Computed values

| Compound | Space group | System | Functional | Remark | Result | measured |
|---|---|---|---|---|---|---|
| monoclinic Pb2UP2O10 | C2/m, no. 12 | - | HISS | doubtful: it relaxed to a cell whose proportions differ from the given one's by over 8% | computed energy gap 5.7 eV | - |
| hexagonal Hf4AlC3 | P63/mmc, no. 194 | biaxial ε_∥ = -0.5%, (11-20) plane | DFT (r2SCAN) | - | cell length a 3.271 angstrom; unit-cell edge length c 24.77 angstrom; density 11.20 g/cm^3; nearest-neighbor distance averaged over all atoms 2.338 angstrom; d_min(C–first shell) 2.216 angstrom; distance from C to its farthest first-shell neighbor 2.374 angstrom | - |
| delafossite AgAlO2 | R-3m | - | DFT (r2SCAN) | - | median of the optical transition energies 5.380 eV | - |
| rhombohedral Sr2SI2 | R-3m, no. 166 | - | PBEsol+D3(BJ) | - | bulk modulus B_0 25 GPa | - |
| calcium-ferrite-type CaGa2O4 | Pnma, no. 62 | - | DFT (r2SCAN) | doubtful | reciprocal of the direction-averaged inverse hole effective mass 2.946 m_e | - |
| Ge3Si3C4 | Imm2 | - | DFT (r2SCAN) | - | cell length a 3.256 angstrom; b-axis length 3.315 angstrom; unit-cell edge length c 23.84 angstrom; density 4.519 g/cm^3; nearest-neighbor distance averaged over all atoms 1.958 angstrom; d_min(C–first shell) 1.924 angstrom | - |
| CaIrSiSn | Cmc21 | at 2 GPa | HISS | doubtful: it relaxed to a cell whose proportions differ from the given one's by over 8% | cell volume per atom 21 A^3/atom | - |
| MnFe3C4 | Pmm2 | - | PET-OMat-S (machine-learned potential) | - | wavenumber of the lowest-lying optical phonon at the Brillouin zone centre (negative if imaginary) -311.8 cm⁻¹ | - |
| KLaCl4 | P4/mmm | - | RS-DDH | - | computed smallest direct gap 7.190 eV | - |
| UCuP2 | I4/mmm | - | AM05 | - | magnetization M 0.4 μB/atom | net moment 0.245 μB/atom (by magnetic measurements, on a single crystal) |
| eta-AuSn4 | Ccce, no. 68 | - | DFT (LDA) | doubtful: the k-mesh, or the interpolation on it, may be too coarse | average DOS within approximately ±0.2 eV of the Fermi level 0.414 states/eV per atom | - |
| cubic TiCoPtAl | F-43m, no. 216 | - | PET-OMat-S (machine-learned potential) | - | Hill-averaged shear modulus G_H 67.45 GPa; isotropic Young's modulus in the Voigt–Reuss–Hill (VRH) scheme 179.0 GPa; elastic constant C11 224.1 GPa; elastic constant C12 146.1 GPa; elastic constant C44 97.27 GPa; Poisson's ratio ν_H in the Hill approximation 0.327 | - |
| trigonal Ca3Mg6Sb2PAs3 | P31m, no. 157 | - | hybrid DFT (HSE06) | - | ΔE_f -1.0 eV atom⁻¹ | - |
| rhombohedral ordered Sn0.5Si3.5Ge3C | R3m, no. 160 | biaxial ε_∥ = +1.6%, (0001) plane | rev-vdW-DF2 | - | computed energy gap 0.0 eV | - |
| AuScSe2 | P3m1 | - | PET-OMAD-S+D3(BJ) (machine-learned potential) | - | wavenumber of the lowest-lying optical phonon at the Brillouin zone centre (negative if imaginary) 37.74 cm⁻¹ | - |
| tetragonal Sr4CdS5 | I4/mmm, no. 139 | - | PET-OMat-S (machine-learned potential) | - | Hill-averaged shear modulus G_H 30.19 GPa; isotropic Young's modulus in the Voigt–Reuss–Hill (VRH) scheme 75.28 GPa; elastic constant C11 87.78 GPa; elastic constant C12 35.87 GPa; elastic constant C13 23.79 GPa; elastic constant C33 103.6 GPa | - |